When InSe (010) (Pnnm, #58) (22.2 Å thick layer) is calculated with SCAN, the work function is 4.6 eV. Measurements on InSe (R3m) find a work function of 4.5 eV ((001) face, XPS secondary-electron cutoff).

When Sn substituting for Sc in AuScO2 (R-3m) (1 in 7) is calculated with PBEsol (remark: doubtful), the net spin moment of the cell is 0.925 μB.

We ran r2SCAN on Cd substituting for In in ScInZr₂N₄ (R3m, #160) (sublattice concentration 1/4) and found that its substitution energy is -0.1 eV.

When the (110) surface of PbSnTe2 (P4/mmm) (16.2 Å film) is calculated with PW91, the electron affinity is 3.9 eV.

When an isolated sheet of brucite (MgH₂O₂) (N = 5 layers) is calculated with PBE+D3, the electron affinity is 0.3 eV.

We ran PBEsol on TaW (100) (Cmmm, #65) (8.1 Å thick layer) and found that its calculated band gap is 0.0 eV.

We ran SCAN on ScIn₂Y₃Al₆N₁₂ (P31m, #157) and found that its hole mass (harmonic mean over directions) is 1.271 m_e.

We ran rev-vdW-DF2 on HfTa₂C₃ (001) (Cmcm, #63) (9.0 Å thick layer) and found that its calculated band gap is 0.0 eV.

We ran PBEsol on Ti₄Si₃Ge (P2/m, #10) and found that its lattice constant a is 4.289 Å, its lattice constant b is 3.617 Å and its lattice constant c is 7.541 Å.

When Na₂Ba₆BiSbO₁₂ (R-3, #148) is calculated with HSE06+D3(BJ) (remark: doubtful: it includes the strain energy of another functional's geometry), the energy of mixing from NaBa3BiO6 and NaBa3SbO6 in the R-3c structure is 0.859 meV/atom.

When ilmenite-type KSbO₃ (10-11) (18.2 Å thick layer) is calculated with r2SCAN, the mean distance to the nearest neighbour is 2.097 Å, the distance between the film's outermost nuclei is 18.92 Å and the shortest distance between two atoms is 1.859 Å.

We ran rSCAN on a neutral C interstitial in Zr2CN (P4/mmm) (32-atom cell) and found that its density of states within about 0.4 eV of the Fermi level is 0.242 states/eV per atom.

When ScTlSe₂ (R-3m, #166) is calculated with PBEsol, the formation energy is -1.2 eV per atom.

When Ga₃Al₂As₂Sb₃ (Cm, #8) is calculated with PBEsol, the lowest optical phonon at the zone centre (negative if imaginary) is 49.01 cm⁻¹.

We ran MACE-MPA-0 (machine-learned potential) on a neutral Si vacancy (4-fold site) in Pt2Si3 (P63/mmc) (30-atom cell, Si-rich) and found that its formation energy is 0.6 eV.

When MgZnF₄ (P-42₁m, #113) is calculated with PBE, the lowest optical phonon at the zone centre (negative if imaginary) is 84.64 cm⁻¹.

When Mo substituting for V in Na3VO4 (I-42m) (1 in 4) is calculated with PBEsol, the net spin moment of the cell is 1 μB.

We ran PBEsol on CsAg2Cl2Br (P21/m) and found that its shear modulus (Hill average) is 4.61 GPa, its Young's modulus (Hill average) is 11.87 GPa, its highest zone-centre vibration of the computed cell is 225.9 cm⁻¹, its Poisson's ratio (Hill average) is 0.287, its longitudinal speed of sound in a polycrystal is 1.825 km/s and its transverse speed of sound in a polycrystal is 0.997 km/s.

When a sheet of NbWS2Se2 (Cm) (1 layer) is calculated with PBE+D3(BJ), the formation energy is -0.8 eV per atom.

We ran SevenNet-l3i5+D3(BJ) (machine-learned potential) on Sb substituting for Be in Be₄TeO₇ (F-43m, #216) (sublattice concentration 1/16) and found that its substitution energy is 7.2 eV.

We ran PBEsol+D3(BJ) on hexagonal CdTe (10-10) (4.0 Å thick layer) (remark: doubtful: it includes the strain energy of another functional's geometry) and found that its surface energy is 0.4 J/m².

We ran HSEsol on Ge₂SSe (010) (Cm, #8) (9.6 Å thick layer) and found that its ionization potential is 5.0 eV. As measured, Ge2SSe (alloy, Pnma) has an ionisation energy of 5.6 eV (XPS).

We ran PBEsol on BiPO₄ (001) (Cmcm, #63) (7.2 Å thick layer) and found that its ionization potential is 7.2 eV.

When Fe substituting for Ti in a sheet of TiCl₃ (sublattice concentration 1/8) is calculated with PBE, the work function is 5.4 eV.